Crystal & Symmetry & Theory & Remark & Highest optical phonon frequency at Γ [cm⁻¹] & measured \\
\hline
HfTaO$_{3}$N & P2$_{1}$ & r²SCANh & without LO-TO splitting & 827 & - \\
LiMg$_{2}$TaN$_{3}$F & Amm2 & r²SCAN & without LO-TO splitting & 643 & - \\
RbLiMg$_{5}$Zn$_{2}$Te$_{8}$ & Cm & HSEsol & without LO-TO splitting & 367 & - \\
Ag$_{2}$ZnSnTe$_{2}$S$_{2}$ & Fmm2 & HSEsol & without LO-TO splitting & 310 & - \\
sodium trioxovanadate(V) (NaVO$_{3}$) & R3c & r²SCAN & without LO-TO splitting & 935 & - \\
B1 lead sulphide & - & HSE & without LO-TO splitting & 38 & highest zone-centre phonon = 65 cm⁻¹ (at 300 K) \\
Nd$_{2}$CuSbSe$_{5}$ & Pnma & r²SCAN+rVV10 & without LO-TO splitting & 243 & - \\
Pb$_{3}$Bi$_{2}$Te$_{6}$ & R$\bar{3}$m & r²SCAN+rVV10 & without LO-TO splitting & 137 & - \\
Na$_{6}$Cu$_{3}$Ti$_{2}$GeO$_{12}$ & C2/m & r²SCAN+U & without LO-TO splitting & 645 & - \\
aluminium orthoborate (AlBO$_{3}$) & C2/c & r²SCAN & without LO-TO splitting & 1444 & - \\
Li2CuTaSe4 & P-42m & HSE & without LO-TO splitting & 385 & - \\
Cd$_{2}$ZnAlSi$_{2}$As$_{5}$Se & P1 & HSEsol & without LO-TO splitting & 425 & - \\